Simulation summary

W₂SrO₇ (space group P-1, triclinic) / r2SCAN meta-GGA / V/N: 15.3 Å3/atom
Ta₃Mn₄K₃O₁₇ (space group P3m1, trigonal) / r2SCAN meta-GGA / V/N: 11.2 Å3/atom
Au₂Ni₂Se₅ (space group Pm, monoclinic) / r2SCAN+rVV10 / V/N: 18.8 Å3/atom
CuIr₂Ta₉ (space group P-3c1, trigonal) / r2SCAN meta-GGA / V/N: 16.9 Å3/atom
SnTi₆Pb₅O₁₈ (space group P4mm, tetragonal) / r2SCAN+rVV10 / V/N: 12.8 Å3/atom
periclase (magnesium oxide), NSP calculation / r2SCAN+U+rVV10 / V/N: 9.2 Å3/atom; vs measured: MgO (Fm-3m): volume = 9.33 Å³/atom (298 K, diffraction)
MoLu₂O₅ (space group C2/m, monoclinic) / r2SCAN meta-GGA / V/N: 12.6 Å3/atom
Bi₂Ga₂CdSe (space group P6₃mc, hexagonal) / r2SCAN+rVV10 / V/N: 30.5 Å3/atom
C6Bi11 (space group P-3m1), no spin / r2SCAN+rVV10 / V/N: 26.2 Å3/atom
NbBi₂O₅ (space group P2, monoclinic) / r2SCAN+rVV10 / V/N: 15.2 Å3/atom
VAu₂Sb (space group P-1, triclinic) / r2SCAN+rVV10 / V/N: 19.2 Å3/atom
silica (SiO₂) (space group I-43m, cubic) / r2SCAN meta-GGA / V/N: 18.8 Å3/atom; vs measured: SiO2 (P3221): volume = 12.56 Å³/atom (298 K, diffraction)
SnAuMnNbSi (space group Cmc2₁, orthorhombic) / r2SCAN meta-GGA / V/N: 18.2 Å3/atom
ScNi₂O₃ (space group P2₁/m, monoclinic) / r2SCAN+U / V/N: 11.3 Å3/atom
Ni₂Co₃Fe (space group P-62m, hexagonal) / r2SCAN meta-GGA / V/N: 10.8 Å3/atom
boron monoxide (BO) (space group Pnnm, orthorhombic) / r2SCAN+rVV10 / V/N: 10.0 Å3/atom